First-principles data

SrMgAg$_4$Sn$_2$ (R$\bar{3}$m, No. 166) was studied in SevenNet-l3i5 (machine-learned potential), where its volume equals 22.5 Å³ per atom.

Within PBEsol, SnAu$_2$SbBi$_2$ (Cm, No. 8) (under 3 GPa) is found to have a volume of 25.8 Å³ per atom.

BaAgSn$_6$ (P4/mmm, No. 123) was studied in SOGGA, where its volume equals 28.9 Å³ per atom.

Within HSE06, rock-salt GaN (Fm-3m) (-1.5% biaxial strain in the (110) plane) is found to have a volume of 9.1 Å³ per atom. As measured, unstrained GaN (P63mc) has a volume of 11.52 Å³/atom (diffraction).

Within PBEsol, YReNi4 (F-43m) is found to have a volume of 13.2 Å³ per atom.

Within r2SCAN, Ti2FeIr2CuGa2 (P-4m2) (-1.5% biaxial strain in the (001) plane) (remark: doubtful) is found to have a volume of 13.6 Å³ per atom.

MgHg$_2$S$_3$ (Cc, No. 9) was studied in r2SCAN+D4, where its volume equals 24.6 Å³ per atom.

Within r2SCAN, V$_5$MoC$_4$ (P4/m, No. 83) is found to have a volume of 9.6 Å³ per atom.

Within HSE03, In2Ga2As3Sb (Fmm2) (remark: doubtful: the cell may not be fully relaxed) is found to have a volume of 27.2 Å³ per atom.

Within r2SCAN, Sn$_2$Zn$_3$Se$_2$Te$_3$ (Imm2, No. 44) is found to have a volume of 24.9 Å³ per atom.

Within HISS, Hf$_2$CAs (P6$_3$/mmc, No. 194) (under biaxial strain of -2% in the (0001) plane) is found to have a volume of 15.3 Å³ per atom.

Within r2SCAN, Sc$_2$TaNbO$_8$ (Pnc2, No. 30) is found to have a volume of 11.6 Å³ per atom.

Within PBEsol, Ti$_2$CrPt$_9$ (P4/mmm, No. 123) (under biaxial strain of -3% in the (110) plane) is found to have a volume of 14.2 Å³ per atom.

Within r2SCAN+D3(BJ), La$_2$GeCl$_2$ (R$\bar{3}$m, No. 166) is found to have a volume of 30.6 Å³ per atom.

BaBiO$_3$ (Pm$\bar{3}$m, No. 221) (under 6 GPa) was studied in TM, where its volume equals 16.0 Å³ per atom. Measurements on BaBiO3 (C2/m) at ambient pressure find a volume of 16.35 Å³/atom (diffraction).

Sc$_3$GaAl$_2$N$_6$ (Cm, No. 8) ([001] axis strained uniaxially by +1.6%) was studied in PBEsol, where its volume equals 12.1 Å³ per atom.

TaTiIr$_{10}$ (Pmmm, No. 47) was studied in PET-OMat-S (machine-learned potential), where its volume equals 14.8 Å³ per atom.

CF$_4$ (Fdd2, No. 43) was studied in PET-MAD-S 1.6+D3(BJ) (machine-learned potential), where its volume equals 12.4 Å³ per atom. Experimentally, CF4 (C2/c) has a volume of 13.32 Å³/atom (diffraction).

GeSiO4 (I41md) (+1.5% biaxial strain in the (001) plane) was studied in r2SCAN, where its volume equals 8.7 Å³ per atom.

AgAl$_6$Sn (P4/mmm, No. 123) was studied in GAM, where its volume equals 17.0 Å³ per atom.

Pt$_2$Li (Fd$\bar{3}$m, No. 227) was studied in r2SCAN, where its volume equals 16.7 Å³ per atom. Experiment gives it a volume of 18.29 Å³/atom (diffraction).

V$_5$Pd (C2/m, No. 12) was studied in PBEsol, where its volume equals 13.2 Å³ per atom.

Within r2SCAN, Ag$_4$NpO$_5$ (I4/m, No. 87) is found to have a volume of 14.5 Å³ per atom.

Within PBEsol, Mn$_7$Cr (I4/mmm, No. 139) is found to have a volume of 10.6 Å³ per atom.